Sr2PdCuAs2 in P-6m2 by r²SCAN → V/N 23 Å3/atom
ZnCu2Ag12 in Immm by r²SCAN → V/N 16 Å3/atom
AgBrCl in Cm by r²SCAN+D3(BJ) → V/N 26 Å3/atom
Sc3TeSe in P21/m by r²SCAN → V/N 23 Å3/atom
TiGeTe4 in Cmc21 by SevenNet-0+D3(BJ) (machine-learned potential) → V/N 27 Å3/atom
HfTiPt2S8 in P2/m by PET-OMat-S+D3(BJ) (machine-learned potential) → V/N 19 Å3/atom
CaO2 (calcium peroxide) in C2/c by MACE-MPA-0 (machine-learned potential) → V/N 13 Å3/atom
Sr2Sn in Pnma by r²SCAN+D3(BJ) → V/N 37 Å3/atom; vs measured: volume 37.95 Å³/atom (diffraction)
In2Ge in Fm-3m by r²SCAN → V/N 27 Å3/atom
HfNiPdSn in F-43m by HISS → V/N 16 Å3/atom
YScCS in P63mc by r²SCAN → V/N 17 Å3/atom
CuBSSe in Cc by HSE06 → V/N 16 Å3/atom